DFT results

We ran r2SCAN meta-GGA on LiNbO3-type ZnPbO₃ (R3c) and found that its volume per atom is 12.2 A^3/atom.
We ran rigid-ion Morse (force field) on cubic BaTiO₃ (Pm-3m) (external pressure of 8 GPa) and found that its volume per atom is 12.3 A^3/atom. Measurements on BaTiO3 (Pm-3m) at ambient pressure find a volume of 12.86 Å³/atom (diffraction).
We ran HSE06 hybrid DFT on 9R perovskite BaSiO₃ ((0001) biaxial strain, ε = +0.75%) and found that its volume per atom is 11.9 A^3/atom.
We ran PET-MAD-S 1.6 (machine-learned potential) on ordered NiSi₀.₅Ge₀.₅ (Fm-3m) (external pressure of 12 GPa) and found that its volume per atom is 11.0 A^3/atom.
When CuBa₂Fe₂N₃ (C2/c) is calculated with DFT (PBEsol), the volume per atom is 16.1 A^3/atom.
When V₅Pd (P4/mmm) ((001) biaxial strain, ε = +0.8%) is calculated with CHGNet 0.3.0 (machine-learned potential), the volume per atom is 13.9 A^3/atom.
When GeSiC (I-4m2) ((001) biaxial strain, ε = +3%) is calculated with DFT (PBEsol), the volume per atom is 14.2 A^3/atom.
We ran MACE-MPA-0 (machine-learned potential) on La₂Ni₄ZnGa₃ (P-4m2) (-1.2% uniaxial strain parallel to [110]) and found that its volume per atom is 17.8 A^3/atom.